compound & symmetry & case & method & remark & result & measured \\
\hline
Y$_4$PdCu$_2$Zn & - & (11-20) film, about 7 Å thick ({110} on the underlying cubic axes) & MS-PBEl & - & electronic DOS in a window of about ±0.2 eV centered on the Fermi energy 0.848 states/eV per atom & - \\
NiZn$_{13}$ & #12 & (110) surface, 12.0 Å film & PBEsol & - & WF 4.55 eV & - \\
3R-AgAlO$_2$ & - & aluminum-site gallium (Ga$_\text{Al}$), 1 in 7 & HSE06 & doubtful: it includes the strain energy of another functional's geometry & substitutional energy 3.04 eV & - \\
CdSnGe$_2$O$_6$ & #15 & (010) surface, 10.0 Å film & BLYP & - & CBM depth below vacuum 3.83 eV & - \\
TlIn$_4$I$_5$ & #71 & (100) surface, 4.8 Å film & HSE06 & - & computed direct gap E$_g$,dir 3.351 eV & - \\
WNi$_8$ & #139 & - & WC & doubtful: it includes the strain energy of another functional's geometry & heat of formation -0.09 eV/atom & - \\
SrB$_2$C$_2$ & #140 & - & GAM & without LO-TO splitting & highest-frequency Γ mode without LO–TO splitting 1260 cm⁻¹ & - \\
Ca$_3$CuN$_2$O & #123 & (110) surface, 7.4 Å film & BEEF-vdW & - & WF 3.57 eV & - \\
TiW2AlC2 & P63/mmc & Si substituting for Al, 1 in 8 & PET-OMat-S (machine-learned potential) & - & substitutional energy 0.38 eV & - \\
ordered In$_{0.2}$Ga$_{0.2}$Al$_{0.6}$Sb & #8 & - & PBEsol & without LO-TO splitting & highest-frequency Γ mode without LO–TO splitting 313 cm⁻¹ & - \\
UFe4Al8 & C2/m & neutral V_{Al} center (12-fold site), supercell size: 26 atoms & PBEsol & doubtful & electronic DOS in a window of about ±0.4 eV centered on the Fermi energy 1.077 states/eV per atom; spin polarization P close to the Fermi level 17.90 %; total spin moment per cell 12.26 μB; maximum spin magnetic moment on a single atom 1.362 μB & - \\
HfSi$_2$ & - & (0001) film, about 11 Å thick & LDA & - & WF 3.97 eV & - \\
Hf$_2$Zr$_2$VN$_5$ & #12 & - & r2SCAN & - & heat of formation -1.78 eV/atom & - \\
AgBi2O3F & P21/m & (010) surface, 7.1 Å film & HSE06 & - & CBM depth below vacuum 2.36 eV & - \\
ordered K$_{1.5}$Na$_{0.5}$FeO$_4$ & #164 & iron-site osmium (Os$_\text{Fe}$), 1 in 4 & r2SCAN & - & cell parameter a 5.817 Å; lattice parameter c 7.534 Å; mean dopant-site bond length (CN = 4) 1.781 Å; relative change in volume per atom 2.313 % & - \\
MnRuNiAl & #216 & (110) surface, 8.2 Å film & SOGGA & - & electronic DOS in a window of about ±0.2 eV centered on the Fermi energy 0.943 states/eV per atom; spin polarization P close to the Fermi level 36.05 %; maximum spin magnetic moment on a single atom 3.515 μB & - \\
Hf$_3$Cd$_2$HgGa$_6$ & #12 & - & PBEsol & - & electronic DOS in a window of about ±0.4 eV centered on the Fermi energy 0.324 states/eV per atom; mixing enthalpy with respect to P4/mmm HfHgGa$_2$ and P4/mmm HfCdGa$_2$ -0.224 meV per atom & - \\
ScAgCuIn & #216 & (110) surface, 11.5 Å film & r²SCAN+D3(BJ) & - & electronic DOS in a window of about ±0.2 eV centered on the Fermi energy 0.505 states/eV per atom & - \\
Sr-åkermanite (Sr$_2$MgSi$_2$O$_7$) & #113 & magnesium-site calcium (Ca$_\text{Mg}$), 1 in 4 & GW (G₀W₀@r²SCAN) & - & computed maximum bandgap in the neighbourhood of the Fermi energy 6.913 eV; computed energy gap between occupied and unoccupied states 6.913 eV & undoped Sr2MgSi2O7 (P-421m): optical gap = 7.0 eV (roughly, between 10 K and room temperature, from the excitation spectra of Eu²⁺) \\
CaIr$_2$O$_6$ & #162 & (10$\bar{1}$1) surface, 6.6 Å film & r²SCAN+D3(BJ)-ATM & - & maximum spin magnetic moment on a single atom 0.875 μB & - \\
ZrTiPt2Si2 & R3m & (11-20) surface, 8.4 Å film & PET-MAD-S 1.6 (machine-learned potential) & - & surface formation energy 2.10 J m⁻² & - \\
Sc$_2$ZrGa$_2$ & - & (101) film, about 12 Å thick (on the ordered crystal's own axes), with In for the outermost Ga & r2SCAN & - & WF 3.47 eV & - \\
Co5Pd & P4/mmm & - & PBEsol & - & electronic DOS in a window of about ±0.2 eV centered on the Fermi energy 1.128 states/eV per atom; spin polarization P close to the Fermi level -72.88 %; isotropic shear modulus μ (Hill approximation) 102.2 GPa; Young's modulus E in the Hill approximation 266.9 GPa; elastic modulus C$_{11}$ 394.9 GPa; elastic modulus C$_{12}$ 95.12 GPa & - \\
ScAuSn & #186 & (10$\bar{1}$0) surface, 7.8 Å film & HSE06 & - & computed electronic band gap 0.00 eV & - \\
Fe2Ni7 & P-62m & - & PBEsol+DMFT & - & long-time d-shell moment in the paramagnet (maximum over sites) 2.362 μB; max. instantaneous d moment 2.656 μB & - \\
Ba$_2$CaMgCd$_2$P$_2$As$_2$ & #8 & - & MS0 & doubtful & conduction-band effective mass 0.36 mₑ & - \\
InGaS3 & Cmc21 & sheet, 2 layers & HLE17 & - & valence band maximum below the vacuum level 8.38 eV & - \\
CaCu$_4$P$_2$ & #166 & copper-site lead (Pb$_\text{Cu}$) (6-fold site), 1 in 16 & r²SCAN+rVV10 & - & substitutional energy 2.79 eV & - \\
PdNiCu$_2$ & #166 & (10$\bar{1}$0) surface, 6.7 Å film & HSE06 & - & electronic DOS in a window of about ±0.2 eV centered on the Fermi energy 0.263 states/eV per atom; spin polarization P close to the Fermi level -5.40 %; maximum spin magnetic moment on a single atom 0.982 μB & - \\
BaSrCrO$_4$ & #11 & (010) surface, 11.5 Å film & r2SCAN & - & maximum spin magnetic moment on a single atom 1.571 μB & - \\
LaPd8Cu4 & C2/m & neutral Pd interstitial, 26-atom cell & PBEsol & - & electronic DOS in a window of about ±0.4 eV centered on the Fermi energy 0.695 states/eV per atom & - \\
NaAg$_3$S$_2$ & #227 & neutral silver vacancy (V$_\text{Ag}$), 24-atom cell & r²SCAN+D3(BJ) & - & computed maximum bandgap in the neighbourhood of the Fermi energy 1.452 eV; computed energy gap between occupied and unoccupied states 0.000 eV & - \\